Simulation summary

RuAs<sub>3</sub>O<sub>7</sub> [Cmcm] | r2SCAN+rVV10 | density: 5.28 g/cm³ | energy above competing phases: 184 meV/atom | cohesive energy: 4.35 eV/atom | states at Fermi level: 0.13 per eV per atom
Mg<sub>40</sub>Zn<sub>7</sub>GeN<sub>32</sub> [Imm2], (0 1 0) surface | DFT (r2SCAN) | surface energy: 0.9 J/m²
Ca<sub>2</sub>Nb<sub>2</sub>O<sub>7</sub> [P2<sub>1</sub>/c] | DFT (r2SCAN) | shear modulus: 28 GPa | Young's modulus: 74 GPa
Y3Al4 [Immm], (001) surface | DFT (r2SCAN) | work function: 2.5 eV
Ag<sub>7</sub>PbCr<sub>8</sub>Zr<sub>8</sub>S<sub>32</sub> [Fmm2] | DFT (r2SCAN) | volume: 21 Å³ per atom
Mg2HgTe3 [Cc] | QSGW with the vertex | band gap by QSGW with the vertex: 2.59 eV | least direct gap by QSGW with the vertex: 2.59 eV
TlSrVO<sub>4</sub> [P2<sub>1</sub>2<sub>1</sub>2<sub>1</sub>] | a search for surface states (r2SCAN) | calculated reach of empty surface states into the gap: 0.12 eV | calculated reach of filled surface states into the gap: 0.00 eV | calculated part of the gap that surface states fill: 0.12 eV
ZnIn<sub>4</sub>P<sub>4</sub>S [R3m], palladium at the indium position (Pd<sub>In</sub>) | the study of a defect (r2SCAN+rVV10, against HSE06's band edges) | defect's formation energy in mid-gap, under the growth that favours it: 2.29 eV
NaSrBi<sub>2</sub> [P4/mmm] | r2SCAN+rVV10 | bulk modulus: 36 GPa
Hf<sub>2</sub>ZrC<sub>2</sub> [R-3m], (0001) surface | DFT (r2SCAN) (remark: on (0001), next to Hf) | barrier to splitting adsorbed NH3 in r2SCAN: 0.27 eV | energy of NH3's fragments side by side in r2SCAN: -3.59 eV | transition-state energy for splitting NH3 in r2SCAN: -0.696 eV
Ti<sub>2</sub>CN [R-3m] | DFT (r2SCAN) | shear modulus: 209 GPa | Young's modulus: 502 GPa [expt.: Ti2CN (alloy, Fm-3m): Young's modulus = 430 GPa (sound velocity)]
Cu<sub>13</sub>Ge<sub>2</sub> [P-1], interstitial carbon (C<sub>i</sub>) | DFT (r2SCAN) | binding energy of one added C atom: -2.54 eV | volume that one added C atom takes up: 9.1 Å³ | change of the cell's net moment with one C atom added: 0.00 μB
ZrTi3In2N2 [P3m1] | DFT (r2SCAN) | net moment: 0.0 μB per atom
As2 Cd1 Ge1 K1 [P-1] | r2SCAN+rVV10 | elongation of the equilibrium shape: 1.41 | flatness of the equilibrium shape: 1.22 | share of the equilibrium shape on its main form of face: 26 % | mean surface energy of the equilibrium shape: 0.48 J/m² | formation energy of a 5 nm particle: -0.287 eV per atom | sphericity of the equilibrium shape: 0.89
SrRhGa<sub>4</sub>Ge<sub>2</sub> [P4/mmm] | RPBE (remark: +0.66 eV on another face) | adsorption energy of N by RPBE: 0.96 eV
Ag<sub>2</sub>BeSiS<sub>4</sub> [Pc] | DFT (r2SCAN) | shear modulus: 25 GPa | Young's modulus: 67 GPa
Hf<sub>2</sub>ZrN<sub>4</sub> [Cmcm] | a search for hops corrected in HSE06 (with a learned potential, which alone relaxed some or all structures) | migration barrier for interstitial Cu along the easiest path, by HSE06: 3.139 eV
Sr<sub>2</sub>DyMoO<sub>6</sub> [P2<sub>1</sub>/c] | hybrid DFT (HSE06) (remark: 4f levels left out) | calculated least direct gap: 1.38 eV
CaFeSi<sub>2</sub>O<sub>6</sub> [C2/c] | r2SCAN+U | net moment: 0.0 μB per atom
Ag<sub>2</sub>InGaO<sub>4</sub> [P2/m], (1 0 0) surface | DFT (r2SCAN) | surface energy: 0.8 J/m²
Ga<sub>2</sub>SnO<sub>4</sub> [Ama2], (0 0 1) surface | DFT (r2SCAN) (remark: may be polar) | surface energy: 1.1 J/m²
Li3Ni4SbO8 [C2/m] | r2SCAN+U | energy of formation: -1.6 eV per atom
Zn<sub>2</sub>GaO<sub>2</sub>N [Cmc2<sub>1</sub>] | hybrid DFT (HSE06) | calculated least direct gap: 2.66 eV | calculated band gap with spin-orbit coupling: 2.65 eV
A15 Cr<sub>3</sub>Si, (1 0 0) surface | the study of adsorption in BEEF-vdW (on RPBE's structures) | spread of the adsorption energy of N over BEEF-vdW's ensemble: 0.14 eV